First-principles data

Crystal & Space group & Method & Remark & Result & lab value \\
\hline
Hg3GeF6 & No. 148 & HSE06 & - & calculated electronic band gap 2.91 eV & - \\
VTlO2F2 & No. 38 & r2SCAN & - & magnetization M 0.00 μ_B/atom & - \\
RbKWO4 & C2/m & r2SCAN & without LO-TO splitting & highest phonon wavenumber at q = 0 (without LO–TO splitting) 940 cm-1 & - \\
NiNaTe & No. 129 & r²SCAN+rVV10 & - & largest atom-resolved magnetic moment 0.71 μ_B; μ_0M_s 0.00 T; absolute value of the spin polarization at E_F 0.0 %; energy advantage of parallel spin alignment over the best alternative arrangement -4.9 meV per magnetic atom & - \\
ZnCd3Mg2Sc2 & No. 115 & r2SCAN & - & r2SCAN resistivity of a square wire of width 8 nm at room temperature 21.6 uOhm cm & - \\
Cu2Ca3NaO6 & No. 8 & PBEsol & - & magnetization M 0.00 μ_B/atom & - \\
PtLi & No. 187 & r2SCAN & - & ρ_ph(300 K) along the best-conducting direction (r2SCAN) 3.25 uOhm cm; ρ_max/ρ_min over crystal directions in r2SCAN 3.6; phonon-limited electrical resistivity at 77 K from the Ziman formula 0.72 uOhm cm; temperature coefficient of the phonon-limited resistivity at room temperature in r2SCAN 0.36 % per K; electron transport lifetime τ_tr at room temperature (Drude model, r2SCAN) 23.0 fs; r2SCAN plasma frequency 7.05 eV & - \\
OsTcMoSc & No. 216 & r2SCAN & - & density 11.48 g/cm^3; atomization energy per atom 6.28 eV atom⁻¹; D(E_F) 0.232 per eV per atom & - \\
GeS2 & Ibam & HSE06 & - & calculated E_g^dir 3.13 eV & - \\
Cd3BaTe4 & No. 152 & r²SCAN+rVV10 & - & density 5.60 g/cm^3; atomization energy per atom 2.88 eV atom⁻¹ & - \\
ZrGeTe & No. 129 & rev-vdW-DF2 & - & formation enthalpy -0.83 eV atom⁻¹ & - \\
Be14UC8 & No. 164 & r2SCAN & - & average volume per atom 7.4 A^3/atom & - \\
Cd2SnSe3 & R3m & LDA & - & density 5.93 g/cm^3 & - \\
Lu2TeS2 & Immm & r2SCAN & - & magnetization M 0.00 μ_B/atom & - \\
In13N3 & No. 160 & r²SCAN+rVV10 & - & D(E_F) 0.25 per eV per atom & - \\
RhPS & No. 198 & r2SCAN & - & high-frequency dielectric constant ε_∞ (r2SCAN) 15.49 & - \\
lead tin tetrafluoride & No. 59 & r²SCAN+rVV10 & - & density 6.39 g/cm^3; formation energy with respect to competing phases 52 meV atom⁻¹; atomization energy per atom 4.16 eV atom⁻¹ & PbSnF4 (tetragonal, P4/nmm): density 6.57 g/cm³ (X-ray density) \\
Th2FeSi3 & P6/mmm & r2SCAN & - & CIELAB chroma C*_ab 3; lightness in CIE L*a*b* colour space 78; CIELAB red–green component 1; b* 3; minimum plasma energy over polarizations 1.23 eV; α_sol (flat surface) 45 % & - \\
WNbTlO6 & No. 160 & r2SCAN & - & optical dielectric constant 5.70; frequency of the lowest-lying optic mode at the zone centre 104 cm-1; ω_max(Γ) with LO–TO splitting 951 cm-1 & - \\
HoAl3 & Pm-3m & r2SCAN & - & r2SCAN resistivity of a square wire of width 8 nm at room temperature 28.5 uOhm cm & - \\
Gd2NF3 & No. 115 & r2SCAN & - & average volume per atom 14.4 A^3/atom & - \\
scandium orthoaluminate & No. 161 & DD-r²SCANH & - & calculated electronic band gap 7.87 eV & - \\
Th2RhAu & P21/m & r2SCAN & - & average volume per atom 25.0 A^3/atom & - \\
ZrSe2S & No. 11 & HSE06+D3 & - & formation enthalpy -1.30 eV atom⁻¹ & - \\
cubic Laves phase Pt2Y & - & r²SCAN+rVV10 & - & average volume per atom 18.4 A^3/atom & volume 18.22 Å³/atom (diffraction) \\
ZrSc2O5 & No. 63 & r²SCAN, of the electrons alone, at long wavelengths & - & RI 1.991; Δn 0.047 & - \\
Ca2CuO3 & Immm & r²SCAN+rVV10 & - & largest atom-resolved magnetic moment 0.48 μ_B; μ_0M_s 0.00 T; energy advantage of parallel spin alignment over the best alternative arrangement -85 meV per magnetic atom & ordered moment 0.09 μB (quasi one-dimensional corner-sharing Cu-O chain structure, single crystal, for Cu, zero-field muon spin relaxation) \\
Ni2P3S & No. 2 & r2SCAN & - & formation energy with respect to competing phases 35 meV atom⁻¹ & - \\
PaN2 & No. 225 & PBEsol & - & density 11.10 g/cm^3; D(E_F) 0.91 per eV per atom & - \\
Al4Ni2Li & No. 141 & r2SCAN & - & average volume per atom 13.5 A^3/atom & - \\
TlAuPd2 & No. 139 & r2SCAN & - & formation enthalpy -0.21 eV atom⁻¹ & - \\
PbSr3S4 & No. 139 & HSE06 & - & calculated E_g^dir 2.21 eV; calculated electronic band gap E_g with SOC included 1.35 eV & - \\